DFT results

Compound, Symmetry, Case, expt., Theory, Remark, Result
orthorhombic FePtNi₂, "Pmma, No. 51", "uniaxial strain ∥ [100]: +2.4%, transverse dimensions constant", -, EAM (force field), -, E_strain 5.434 meV atom⁻¹; applied uniaxial stress (σ > 0 for tension) 5.978 GPa
tetragonal ordered CuCl₀.₅I₀.₅, "P4mm, No. 99", -, -, PBE+D3(BJ), doubtful, εs 11
WSSe, -, "nanosheet, -0.8% in-plane biaxial strain", -, DFT (PBEsol), doubtful, conduction band minimum below the vacuum level 4.0 eV
Ge3Si5, Cmm2, at 2 GPa, -, CHGNet 0.3.0 (machine-learned potential), -, lowest zone-centre optic mode frequency (negative when imaginary) 73.63 1/cm
WSiC2, P3m1, -, -, DFT (PBE), -, density of states N(E) averaged over approximately EF ± 0.2 eV 0.265 states/eV per atom; mean Fermi speed 4.670 10⁵ m/s; arithmetic mean of the Voigt and Reuss shear moduli 115.7 GPa; Young's modulus E in the Hill approximation 296.3 GPa; single-crystal elastic constant C11 406.5 GPa; single-crystal elastic constant C12 126.4 GPa
orthorhombic ordered Sn₀.₅Ge₀.₅, "Imm2, No. 44", +2% [010] uniaxial strain, -, DFT (r2SCAN), -, mean atomic volume 29 Å³/atom
rhombohedral ZrMoN₂, "R-3m, No. 166", -, -, DFT-LDA, -, density of states N(E) averaged over approximately EF ± 0.2 eV 0.549 states/eV per atom; mean Fermi speed 4.765 10⁵ m/s
trigonal SnNbMoSe₆, "P3m1, No. 156", under 2 GPa pressure, -, rev-vdW-DF2, -, lattice parameter a 3.543 Å; unit cell dimension c 17.88 Å; density ρ 6.676 g/cm3; mean distance to the closest neighbouring atom 2.620 Å; shortest center-to-vertex distance in the Sn coordination polyhedron 2.659 Å; longest Sn bond length in the first coordination shell 2.664 Å
Ca2MgPbGe2, P-4m2, P-4m2 order with 67% unlike pairs, -, DFT (PBEsol), -, calculated VBM–CBM gap 0.0 eV
trigonal Sc₂GaN₃, "P-3m1, No. 164", -, -, LAK, -, calculated Eg^dir 2.640 eV
YScTi2O6, P21/c, -, -, DFT (PBEsol), -, average Ti-site bond length (4 nearest neighbors) 2.016 Å
hexagonal MoSSe, "P-6m2, No. 187", "biaxial ε∥ = +1.6%, (0001) plane", "MoSSe (Janus 1H monolayer, P3m1): optical gap = 1.75 eV (monolayer, 77 K, photoluminescence)", hybrid DFT (HSE06), -, calculated VBM–CBM gap 0.7 eV
hexagonal WMoS₂Te₂, "P-6m2, No. 187", "biaxial ε∥ = -1.6%, (0001) plane", -, rVV10, -, calculated VBM–CBM gap 0.0 eV
Ga5Al3Se8, P3m1, -, -, DFT (r2SCAN), -, CBM effective mass 0.53 m_0
monoclinic Li₅NbO₅, "C2/m, No. 12", -, -, DFT (PBE), -, average Nb-site bond length (6 nearest neighbors) 2.000 Å
rhombohedral ordered Mg₀.₆Zn₀.₄O, "R-3m, No. 166", -, -, DFT (PBE), -, calculated Eg^dir 2.829 eV
ZnSe, P4/nmm, +1.5% biaxial strain in the (001) plane, "unstrained ZnSe (zinc blende, F-43m): highest zone-centre phonon = 205 cm⁻¹ (powder, 300 K, Raman scattering)", PBE+D3(BJ), without LO-TO splitting, highest optical phonon frequency at Γ 235 1/cm
tetragonal Co₂Pt₃Si₁₀, "I4/mmm, No. 139", under 4.5 GPa pressure, -, DFT (r2SCAN), -, volume strain εV -2.348 %
tetragonal Sc₂AgCu, "P4mm, No. 99", in the unit cell of Ti₂AgCu, -, revTPSS, -, density of states N(E) averaged over approximately EF ± 0.2 eV 0.919 states/eV per atom; mean Fermi speed 1.756 10⁵ m/s
cubic boron arsenide, "F-43m, No. 216", -, "smallest direct gap = 4.12 eV (298 K, ellipsometry)", PBE+D3(BJ), -, calculated Eg^dir 3.358 eV
CsCl-type cesium bromide, -, -, band gap = 7.3 eV, optB86b-vdW, -, calculated VBM–CBM gap 4.5 eV
trigonal Nb₂Mo₂S₃Se₅, "P3m1, No. 156", -, -, GFN1-xTB (tight binding), -, density of states N(E) averaged over approximately EF ± 0.4 eV 0.548 states/eV per atom
wurtzite cadmium sulphide, "P6₃mc, No. 186", -0.8% [11-20] uniaxial strain, "CdS (F-43m): highest zone-centre phonon = 246 cm⁻¹ (film, 4.1 nm, 100 K, in situ resonant Raman)", DFT (PBEsol), without LO-TO splitting, highest optical phonon frequency at Γ 297 1/cm
orthorhombic indium(III) oxide, "Pbcn, No. 60", -, In2O3 (R-3c): volume = 12.61 Å³/atom (diffraction), SevenNet-0 (machine-learned potential), -, mean atomic volume 13 Å³/atom
beta-silicon nitride, -, -, "volume = 10.39 Å³/atom (200 K, diffraction)", DFT (r2SCAN), -, mean atomic volume 10 Å³/atom
α-quartz SiO2, P3221, +1% biaxial strain in the (0001) plane, -, Vashishta (force field), -, E_strain 0.584 meV atom⁻¹; average of the two in-plane principal stresses (tension taken as positive) 0.731 GPa
cubic CuZr, "Pm-3m, No. 221", +0.5% [110] uniaxial strain, -, SevenNet-0 (machine-learned potential), -, mean atomic volume 18 Å³/atom
PdAuSn8, C222, +1.6% uniaxial strain along [010], -, DFT (PBEsol), -, lattice parameter a 6.440 Å; lattice parameter b 11.77 Å; unit cell dimension c 6.408 Å; density ρ 8.571 g/cm3; mean distance to the closest neighbouring atom 2.799 Å; shortest center-to-vertex distance in the Pd coordination polyhedron 2.790 Å
trigonal ordered Cd₀.₂₅Zn₀.₇₅S, "P3m1, No. 156", "biaxially strained by +1.5% in the (10-10) plane, cell otherwise fixed", -, DFT (PBE), -, E_strain 4.429 meV atom⁻¹; average of the two in-plane principal stresses (tension taken as positive) 2.125 GPa
ReO3-type aluminium fluoride, -, "biaxial ε∥ = -3%, (001) plane", unstrained AlF3 (R-3c): band gap = 11.0 eV (approximate value), DFT (PBEsol), -, calculated Eg^dir 8.556 eV
orthorhombic ordered Mg₀.₇₅Zn₀.₂₅Se, "Cmmm, No. 65", -, -, DFT (PBEsol), doubtful, direction-averaged optical dielectric constant 8.116; direction-averaged n(0) 2.849
In3GaSe4, P3m1, -, -, PBE+D3(BJ), -, mean atomic volume 28 Å³/atom